{"formula": "rock salt TaC", "experiment": "volume = 11.04 Å³/atom (diffraction)", "xc": "DFT-r2SCAN", "volume per atom [Å^3/atom]": 11.1}